Simulation summary

## RbKAu2SeS [No. 38]
HSE06 results
calculated electronic band gap: 2.8 eV

## Al5P4As [No. 160]
PET-OMat-S (machine-learned potential) results
remark: without LO-TO splitting
highest Γ-point phonon frequency: 462 1/cm

## ZrPdLi [No. 42]
r2SCAN results
mean density of states in a window of roughly ±0.4 eV centred on EF: 0.633 states/eV per atom
highest Gamma-point phonon wavenumber of the calculated cell: 470.4 1/cm

## FeNi5 [No. 123]
optB88-vdW results
mean density of states in a window of roughly ±0.2 eV centred on EF: 1.310 states/eV per atom
spin polarization P close to the Fermi level: -71.46 %
largest single-site spin moment (m_max): 2.569 μ_B

## MgY3N [Pm-3m], on the lattice of MgSc3N
r2SCAN results
mean nearest-neighbor separation: 2.447 Å
average Y-site bond length (2 nearest neighbors): 2.260 Å

## TiMo2 [No. 227]
MACE-MPA-0 (machine-learned potential) results
ν_VRH: 0.344
longitudinal acoustic velocity (polycrystalline average): 6.176 km/s
speed of sound (shear waves, polycrystal): 3.012 km/s
Debye temperature ΘD from the average sound velocity: 394.2 K

## FrGaS2 [C2/c]
PBEsol results
formation energy per atom: -1.1 eV atom⁻¹

## Na5HBr3F [No. 8]
SevenNet-l3i5 (machine-learned potential) results
remark: without LO-TO splitting
highest Γ-point phonon frequency: 701 1/cm

## SnSi2Ge3 [Cm], -2% biaxial strain in the (001) plane
PBEsol results
remark: doubtful: the gap is so narrow that the bands may be crossed or inverted
calculated minimum vertical band gap: 0.510 eV

## Ca2NiPtGa [No. 8]
PET-OMat-S (machine-learned potential) results
mean atomic volume: 21 Å³ per atom

## LaRh2B2P [No. 139]
r2SCAN results
remark: without LO-TO splitting
highest Γ-point phonon frequency: 545 1/cm

## cadmium oxide (CdO) [No. 160]
r2SCAN results
mean atomic volume: 16 Å³ per atom
measured: CdO (Fm-3m): volume 12.95 Å³/atom (diffraction)

## Hf2V3NbN6 [No. 187]
PET-OMAD-S (machine-learned potential) results
mean atomic volume: 10 Å³ per atom

## In2TlAl2Sb5 [No. 44], at a pressure of 1.5 GPa
rMS-RPBEl results
remark: doubtful: the gap is so narrow that the bands may be crossed or inverted
calculated minimum vertical band gap: 0.104 eV

## Bi3AsSe3Te3 [No. 160]
HSE06+D3(BJ) results
calculated minimum vertical band gap: 0.818 eV

## NaRhSe2 [P-3m1]
PBEsol results
hole eff. mass (directional harmonic avg.): 1.358 m0
polycrystalline shear modulus in the Voigt-Reuss-Hill approximation: 30.33 GPa
VRH Young's modulus: 77.86 GPa
C11: 125.3 GPa
C12: 46.46 GPa